Task: estimate the r²SCAN result for NiNaKF4 (Fmm2) (+2% equibiaxial strain in (110)).
Answer: magnetization M 0.00 Bohr magnetons per atom

Task: estimate the PBEsol result for vanadyl molybdate (P4/n) (under +3.6% shear between [001] and [110]) (remark: doubtful: the cells may differ in a second way, such as a distortion that only some of them made, so their differences needn't come from the stated change).
Answer: magnetization M 0.09 Bohr magnetons per atom

Task: estimate the PBE+U result for Ta2MnSr3O9 (P-3m1).
Answer: magnetization M 0.33 Bohr magnetons per atom

Task: estimate the PBE result for HfFe2BaO6 (R32) (remark: not the ground state).
Answer: magnetization M 0.72 Bohr magnetons per atom

Task: estimate the MS2 result for Cu2NCl (P3m1).
Answer: magnetization M 0.19 Bohr magnetons per atom

Q: What does SCAN give for sodium manganese dioxide (P-1)?
A: The magnetization M is 0.00 Bohr magnetons per atom.

Task: estimate the PBEsol result for VNaO2S (P4/mmm) (with the lattice vectors of NaTaO2S).
Answer: magnetization M 0.00 Bohr magnetons per atom

Q: What does PBEsol give for Ni2PtPd (R-3m)?
A: The magnetization M is 0.52 Bohr magnetons per atom.

Q: What does PBEsol give for MnTaB4 (R3m) (-1% equibiaxial strain in (0001))?
A: The magnetization M is 0.20 Bohr magnetons per atom.

Q: What does PBE+U give for SrMgCoF6 (P-31c)?
A: The magnetization M is 0.33 Bohr magnetons per atom.

Q: What does PBE+U give for Al3Co2LiO8 (R3m)?
A: The magnetization M is 0.14 Bohr magnetons per atom.

Q: What does r²SCAN give for NiCrSr3O6 (R-3c)?
A: The magnetization M is 0.00 Bohr magnetons per atom.

Q: What does r2SCAN+rVV10 give for VHfO4 (I-4m2) (I-4m2 before relaxation)?
A: The magnetization M is 0.17 Bohr magnetons per atom.

When unstrained Fe0.5Pd0.5 (alloy, Fm-3m) is measured, the saturation moment per atom is 1.604 μB.
Q: What does r²SCAN give for FePd (Pm-3m) (with the lattice vectors of CoFe)?
A: The magnetization M is 1.68 Bohr magnetons per atom.

Q: What does r²SCAN give for Fe2Cr2BaO7 (R32)?
A: The magnetization M is 0.00 Bohr magnetons per atom.

Q: What does PBEsol give for CoRu (P3m1)?
A: The magnetization M is 0.65 Bohr magnetons per atom.

Task: estimate the PBE+U result for BaGd2PdO5 (P4/mbm).
Answer: magnetization M 1.56 Bohr magnetons per atom

Task: estimate the LDA result for SnHfGa2Cu2O8 (Imm2).
Answer: magnetization M 0.02 Bohr magnetons per atom

Task: estimate the PBE result for Ir3NdB2 (P6/mmm).
Answer: magnetization M 0.56 Bohr magnetons per atom

Task: estimate the WC result for BiGaRu3Y (P-6m2) (remark: doubtful).
Answer: magnetization M 0.00 Bohr magnetons per atom

Q: What does optB88-vdW give for RuFe2Pt (P4/mmm)?
A: The magnetization M is 0.00 Bohr magnetons per atom.

Q: What does PBEsol give for AlGaCoPd (P4mm) (external pressure of 4 GPa)?
A: The magnetization M is 0.11 Bohr magnetons per atom.

Q: What does PBE give for Co3RhFe4 (P4/mmm) (external pressure of 9 GPa)?
A: The magnetization M is 2.18 Bohr magnetons per atom.

Task: estimate the PBEsol result for MnTiPb2O6 (P4/mmm).
Answer: magnetization M 0.30 Bohr magnetons per atom

Q: What does PBEsol give for ErGa2 (P6/mmm) (+1% biaxial strain in the (10-10) plane)?
A: The magnetization M is 0.83 Bohr magnetons per atom.

Task: estimate the PBE result for FeMnC2O6 (R-3).
Answer: magnetization M 0.90 Bohr magnetons per atom

Q: What does PBEsol give for Ni5PtMn2 (P4/mmm) (uniaxially strained by -1% along [100])?
A: The magnetization M is 1.15 Bohr magnetons per atom.

Q: What does r²SCAN give for Co5IrMoTa (Amm2) (+3% equibiaxial strain in (001), other strain components zero) (remark: doubtful)?
A: The magnetization M is 0.51 Bohr magnetons per atom.

Q: What does rSCAN give for AlFeBi2O6 (R3)?
A: The magnetization M is 0.50 Bohr magnetons per atom.

Q: What does PBEsol give for titanium aluminide (P-6m2)?
A: The magnetization M is 0.00 Bohr magnetons per atom.

Q: What does PBE+U give for Ni2Li2Ge2O7 (Ama2)?
A: The magnetization M is 0.00 Bohr magnetons per atom.

Q: What does revPBE give for SnMnAg2S4 (I-42m) (+2% equibiaxial strain in (001))?
A: The magnetization M is 0.62 Bohr magnetons per atom.